Simulation summary

According to r2SCAN+rVV10, Sb3AsBi12 in R3m has a volumetric mass density of 8.762 g/cm³, an average nearest-neighbor distance ⟨d_NN⟩ of 2.970 Å, a lattice parameter along the a axis of 8.692 Å, a c of 25.62 Å and an avg. NN distance at the Bi site (3 neighbors) of 3.009 Å.
At the HSE06 level, Cu2AlGaTe4 in Pc shows a lattice parameter along the a axis of 7.382 Å, a cell length b of 8.586 Å, a c of 7.384 Å, a volumetric mass density of 5.508 g/cm³, an average nearest-neighbor distance ⟨d_NN⟩ of 2.608 Å and an interaxial angle β in the conventional cell of 108.9 deg.
According to r²SCAN, titanite-type CaGe2O5 in C2/c (at 8 GPa) has a volume of 10.9 A^3/atom. In the lab, CaGe2O5 (P1) at ambient pressure shows a volume of 11.28 Å³/atom (diffraction).
At the HSE06 level, Nb2TiGeC4 in P3m1 shows a calculated bandgap energy of 0.00 eV.
According to LDA, TaIrCu4 in F-43m has a near-Fermi-level density of states (DOS, window half-width ≈ 0.2 eV) of 0.237 states/eV per atom, a shear modulus (VRH average) of 112.4 GPa, a Hill-averaged Young's modulus of 295.5 GPa, a C11 of 431.5 GPa, a C12 of 181.8 GPa and a C44 of 104.8 GPa.
According to HSE12, Cu2Ga2Sn in P-3m1 has a compression modulus of 73 GPa.
According to PBEsol+DMFT, VTiSe3Te in Pm has a long-time d-shell moment in the paramagnet (maximum over sites) of 1.116 μ_B, a largest unscreened (instantaneous) d-shell local moment of 2.074 μ_B and a quasiparticle mass enhancement 1/Z of 1.944.
At the HSE06 level, CaRhO6Br in P312 shows a volume of 12.2 A^3/atom.
At the MACE-MPA-0 (machine-learned potential) level, TiTaW3 in Fmm2 shows a shear modulus (VRH average) of 85.68 GPa, a Hill-averaged Young's modulus of 230.3 GPa, a Poisson's ratio (Hill) of 0.344, a polycrystalline longitudinal sound velocity of 4.789 km s⁻¹, a transverse elastic wave velocity in the polycrystal of 2.337 km s⁻¹ and an elastic-constant Debye temperature T_D of 306.9 K.
According to PBEsol+U, SrCrF4 in I4/mcm (↑↓↑↓ spin stacking of (101) planes) (remark: doubtful: it includes the strain energy of another functional's geometry) has an energy relative to the FM-initialized state of 0.04 meV per Cr atom.
At the HSE06 level, TlInSn2Bi2 in P1 (remark: doubtful) shows a near-Fermi-level density of states (DOS, window half-width ≈ 0.4 eV) of 0.411 states/eV per atom.
At the r2SCAN+D3(BJ) level, C6H2B2Cl2O4 in P-1 (2 GPa) shows a lattice parameter along the a axis of 4.166 Å, a cell length b of 6.537 Å, a c of 7.187 Å, a volumetric mass density of 2.110 g/cm³, an average nearest-neighbor distance ⟨d_NN⟩ of 1.345 Å and a minimum first-shell coordination distance d_min of B of 1.377 Å. Experiment gives C6H2B2Cl2O4 (P-1) a = 4.411, b = 6.761, c = 7.515 Å (100 K, diffraction, on the paper's own axes).
According to PBEsol, CrCoGe in P-62m has an elastic-constant Debye temperature T_D of 461.8 K.
At the r²SCAN level, Cr5Al2C3 in R-3m shows a volume of 11.1 A^3/atom.
According to PBEsol, ScInAl2N4 in P3m1 (ε_[0001] = -3%, uniaxial) has a strain-induced change in total energy of 6.997 meV/atom and a σ (uniaxial, tension positive) of -5.436 GPa.
According to LDA, In4GaP3As2 in Imm2 (+2% biaxial strain in the (001) plane, other dimensions held) has a calculated bandgap energy of 0.00 eV.
At the HSE06+D3 level, AlGa3S4Br4 in Cm shows a volumetric mass density of 3.583 g/cm³, an average nearest-neighbor distance ⟨d_NN⟩ of 2.273 Å, a lattice parameter along the a axis of 10.58 Å, a cell length b of 7.401 Å, a c of 8.098 Å and an interaxial angle β in the conventional cell of 90.11 deg.
According to sX-LDA, Pb2Cd2SSe3 in Cm (at 1.5 GPa) has a calculated lowest direct bandgap of 1.112 eV.
According to HSEsol, Fe5Co6Ga in Cmmm has a near-Fermi-level density of states (DOS, window half-width ≈ 0.4 eV) of 0.145 states/eV per atom, a spin polarization near the Fermi level of 69.44 % and a largest on-site spin moment of 3.240 μ_B.
At the PBEsol level, BaLaNS in Pca21 shows a calculated bandgap energy of 1.18 eV.
At the r²SCAN level, Ni7Ag2 in P-62m shows a volume of 12.3 A^3/atom.
At the MS2 level, Ag7Cu in P4/mmm (remark: doubtful: it includes the strain energy of another functional's geometry) shows a ΔH_f of 0.03 eV atom⁻¹.
According to PET-MAD-S 1.6 (machine-learned potential), Zr4RuAlC2 in P-6m2 (at 12 GPa) has a volume of 15.3 A^3/atom.
According to HSE06+D3(BJ), Bi2Se in P-3m1 (under +1.5% shear between [11-20] and [1-100]) has a calculated bandgap energy of 0.00 eV.